Simulation summary

BaPb₂Sc₄O₉ (space group R3̄m, No. 166) | r²SCAN | mh* (harmonic average over directions): 1.673 m0
GaAlN₂ (space group P6₃mc, No. 186) | B1WC | calculated Eg: 3.85 eV
C7H10O5 (space group P21) | HSE06+D3(BJ) | calculated lowest direct band-gap energy E_dir: 6.447 eV
Cu₃VSe₂Te₂ (space group R3m, No. 160) | GGA-PBEsol | formation energy from the elements: -0.33 eV per atom
Au₂MoO₄ (space group Fd3̄m, No. 227) | LC-ωPBE | calculated Eg: 7.39 eV
Pd₂Si (space group P6̄2m, No. 189), uniaxial ε_[112̄0] = +1.5%, ε⊥ = 0 | LAK | D(E) averaged from about 0.2 eV below to about 0.2 eV above EF: 0.203 states/eV per atom
Rh3Ni3Ru2Al8 (space group P4/mmm), +0.5% biaxial strain in the (001) plane | r²SCAN | unit-cell edge length a: 4.159 angstrom | c-axis lattice parameter: 11.82 angstrom | D_calc: 7.332 g/cc | mean NN distance: 2.546 angstrom | shortest Ni–neighbor distance in the first coordination shell: 2.539 angstrom | maximum distance from Ni to its first-shell neighbors: 2.547 angstrom
Ta₂MnCuPt₁₂ (space group I4/mmm, No. 139), +0.5% equibiaxial strain in (001) | GGA-PBEsol | D(E) averaged from about 0.4 eV below to about 0.4 eV above EF: 0.621 states/eV per atom | spin polarization ratio near the Fermi energy: 11.13 % | highest spin magnetic moment among all atomic sites: 3.861 μ_B | total energy per atom referenced to zero strain: 0.759 meV per atom | ⟨σ∥⟩ (tension positive): 1.555 GPa
Cs₂PdHg₂Cl₈ (space group C2/m, No. 12) | rVV10 | volume: 29.2 A^3/atom
BaCo₂Cl₆ (space group P3̄1m, No. 162) | PBEsol+DMFT | maximum dynamically screened moment of a d shell in the paramagnetic state: 2.877 μ_B | max. instantaneous d moment: 2.899 μ_B
In₂Al₂NAs₃ (space group Pmm2, No. 25), -2% uniaxial strain parallel to [001] | HSE (remark: doubtful) | calculated Eg: 0.22 eV
C₁₄H₁₂O₈S₄ (space group P1̄, No. 2), +2% equibiaxial strain in (001) | r²SCAN+D3(BJ) | calculated Eg: 1.03 eV
ScSiTe₃ (space group P3̄1m, No. 162) | r²SCAN+D3(BJ)+SOC | mh* (harmonic average over directions): 0.276 m0
K₂AlInSb₂ (space group Cm, No. 8) | PET-MAD-S 1.6 (machine-learned potential) | G_Hill: 10.48 GPa | Hill Young's modulus EH: 27.23 GPa | νH: 0.299 | longitudinal sound velocity vl (polycrystalline): 3.143 km/s | transverse acoustic velocity vT in polycrystalline form: 1.682 km/s | Debye temperature from elastic constants: 171.6 K
Y2SnTe4 (space group P-1), P-1 order | HSE | formation energy from the elements: -1.25 eV per atom
Cu₃Co₅ (space group Pmm2, No. 25), same cell size and shape as Rh₃Co₅ | GGA-PBEsol | D(E) averaged from about 0.2 eV below to about 0.2 eV above EF: 0.980 states/eV per atom | spin polarization ratio near the Fermi energy: -66.18 % | highest spin magnetic moment among all atomic sites: 1.696 μ_B
KLaSb (space group Imm2, No. 44), pressurized to 6 GPa | r²SCAN (remark: doubtful: the average over energy may be far from the value at the Fermi level itself, and can even change the other way) | D(E) averaged from about 0.2 eV below to about 0.2 eV above EF: 0.496 states/eV per atom
Sc2O3 (space group C2/m) | GGA-PBEsol | CBM effective mass: 2.46 m0
ScAsTe (space group P4/nmm, No. 129) | SCAN+rVV10 | formation energy from the elements: -1.09 eV per atom
FePd₅ (space group R32, No. 155) | r²SCAN | net magnetization: 0.84 μB per atom
brownmillerite Sr₂In₂O₅ (space group Ima2, No. 46), +1.6% equibiaxial strain in (100) | r²SCAN | calculated lowest direct band-gap energy E_dir: 1.484 eV
Cu3Rh (space group P63/mmc) | GGA-PBEsol | D(E) averaged from about 0.2 eV below to about 0.2 eV above EF: 0.841 states/eV per atom
B₂SbAs (space group Cm, No. 8) | HSE12s | calculated Eg: 1.20 eV
In₂SeS (space group R3m, No. 160) | PBEsol+D3 | elastic tensor component C13: 19.84 GPa | elastic tensor component C33: 47.98 GPa | elastic tensor component C44: 13.34 GPa | νH: 0.287
PtPd2Al (space group P4/mmm) | GGA-PBEsol | formation energy from the elements: -0.66 eV per atom
Al₈As₇Sb (space group I4̄2m, No. 121) | revM11 | calculated lowest direct band-gap energy E_dir: 6.189 eV
NbPd₂Au (space group R3̄m, No. 166), same cell size and shape as VPd₂Au | rev-vdW-DF2 | D(E) averaged from about 0.2 eV below to about 0.2 eV above EF: 0.696 states/eV per atom | mean Fermi velocity ⟨vF⟩: 5.568 10⁵ m/s
Pd₂CuIn₂ (space group I4/mmm, No. 139) | GGA-PBEsol | volume: 16.5 A^3/atom
CuClI (space group P1, No. 1), ordered P1 structure with 50% unlike-atom pairs | TM | D(E) averaged from about 0.4 eV below to about 0.4 eV above EF: 0.527 states/eV per atom
Al₂PoTe₂ (space group Imm2, No. 44) | optB88-vdW | bulk modulus B: 32 GPa
ScCoBC (space group Pm), Pm order with 33% unlike pairs | GGA-PBEsol | volume: 10.7 A^3/atom
C₄H₆N₂O₄ (space group P1̄, No. 2), pressurized to 1 GPa | rVV10 | volume: 8.4 A^3/atom; vs experiment: C4H6N2O4 (P-1) at ambient pressure: volume = 9.08 Å³/atom (150 K, diffraction)